Calculated properties

Ga2AsSb (Pmm2, no. 25); DFT (PBEsol); calculated density 6.739 g/cm3; average nearest-neighbor distance 2.702 Å; lattice parameter a 5.198 Å; b 5.287 Å; lattice parameter c 3.014 Å; mean distance between the Ga site and its first-shell neighbors 2.870 Å
Na4Mn4PAs3 (Pmm2); DFT-LDA (remark: doubtful: it includes the strain energy of another functional's geometry); ΔE_f -0.3 eV atom⁻¹
hexagonal lanthanum oxysulfide, -0.75% biaxial strain in the (0001) plane; DFT (PBE); calculated E_gap 3.1 eV
MoRu2Co (P4/mmm, no. 123); MACE-MPA-0 (machine-learned potential); elastic stiffness coefficient c44 169.9 GPa; ν_VRH 0.293; longitudinal wave velocity of the polycrystalline aggregate 6.492 km s⁻¹; transverse sound velocity v_t of the polycrystalline aggregate 3.513 km s⁻¹; θ_D from the mean sound velocity 490.4 K
Hf2TiCN2 (I4mm, no. 107); DFT (PBEsol); lattice parameter a 3.154 Å; lattice parameter c 13.33 Å; calculated density 11.15 g/cm3; average nearest-neighbor distance 2.167 Å; smallest first-neighbour distance of hafnium 2.172 Å; longest Hf bond length in the first coordination shell 2.349 Å
BaCaZr2O6 (Amm2, no. 38); DFT (PBE); calculated density 5.107 g/cm3; average nearest-neighbor distance 2.167 Å; lattice parameter a 8.349 Å; b 5.900 Å; lattice parameter c 6.018 Å
CrTiNbN3 (P3m1, no. 156), +2% biaxial strain in the (11-20) plane; DFT (PBEsol); V/N 10 Å³ per atom
carbon (C), 2D form, -2.4% biaxial strain in its plane; LCBOP (force field); lowest zone-centre optic mode frequency (negative when imaginary) 794.5 cm⁻¹
BaCo2Bi2O (P4/mmm, no. 123), -0.75% biaxial strain in the (001) plane; DFT (PBE); density of states within about 0.2 eV of the Fermi energy 1.089 states/eV per atom; spin polarisation in the vicinity of the Fermi level -31.10 %; largest local spin magnetic moment μ_spin 1.383 Bohr magnetons; strain energy per atom 0.854 meV/atom; mean in-plane stress (negative in compression) -0.658 GPa
Sr2TiPbO6 (Amm2, no. 38); DFT (PBE); lattice parameter a 8.091 Å; b 5.913 Å; lattice parameter c 6.047 Å; calculated density 6.041 g/cm3; average nearest-neighbor distance 2.075 Å; smallest first-neighbour distance of strontium 2.568 Å
Nb4AsP3 (C2, no. 5); PET-OMAD-S (machine-learned potential); ΔE_f -1.0 eV atom⁻¹
MgZnO2 (P-4m2, no. 115), -1% biaxial strain in the (001) plane; DFT-LDA; ε_s 7
Sb2SeTe2, 2D form, +1.5% biaxial strain in its plane; PET-OMat-S (machine-learned potential); strain energy per atom 3.065 meV/atom; mean in-plane 2D stress (positive = tensile) 1.006 N/m
SnSi3C4 (P-43m, no. 215), +1% uniaxial strain along [111]; DFT-LDA; strain energy per atom 1.628 meV/atom; longitudinal stress in uniaxial tension (+) or compression (−) 4.628 GPa
FeTaS4 (P-6m2, no. 187), -1.5% biaxial strain in the (0001) plane; PBE+D3(BJ); spin polarisation in the vicinity of the Fermi level -14.98 %; mean in-plane stress (negative in compression) -3.431 GPa
anti-K2NiF4-type Ca4Sb2O, +0.8% biaxial strain in the (001) plane; PBE+D3(BJ); electron effective mass 0.20 m_e
WC-type chromium monocarbide (P-6m2, no. 187); DFT-LDA; density of states within about 0.2 eV of the Fermi energy 0.303 states/eV per atom; mean magnitude of the group velocity on the Fermi surface 3.880 10⁵ m/s
rubidium hexafluoroantimonate (RbSbF6) (R-3, no. 148), -2.4% biaxial strain in the (10-10) plane; DFT (PBEsol); electron effective mass 0.85 m_e
cubic vanadium carbide; r2SCAN meta-GGA; calculated density 5.856 g/cm3; average nearest-neighbor distance 2.074 Å; lattice parameter a 4.149 Å; mean C-site bond distance (CN = 6) 2.074 Å [measured: density = 5.77 g/cm³ (face-centred cubic), a = 4.16 Å]
C49 zirconium disilicide; PET-OMAD-S (machine-learned potential); V/N 16 Å³ per atom [measured: volume = 16.71 Å³/atom (diffraction)]
Ge5Sn3 (P3m1, no. 156), -3.6% uniaxial strain along [0001], other dimensions held; PBE0 (remark: doubtful: the step to a band edge, which was taken from another method's bands, may not hold here); calculated E_gap 0.5 eV
PbCaH4 (Pmn21); r2SCAN meta-GGA; calculated minimum direct band gap 1.764 eV
cobalt ferrite (CoFe2O4) (F-43m, no. 216); rSCAN; net magnetic moment μ 1.4 Bohr magnetons per atom [measured: CoFe2O4 (spinel, Fd-3m): saturation moment per atom = 0.529 μB]
IrPtSi2 (P21/m), +2% biaxial strain in the (010) plane, other dimensions held; DFT-LDA; density of states within about 0.2 eV of the Fermi energy 0.162 states/eV per atom; strain energy per atom 18.53 meV/atom; mean in-plane stress (negative in compression) 9.833 GPa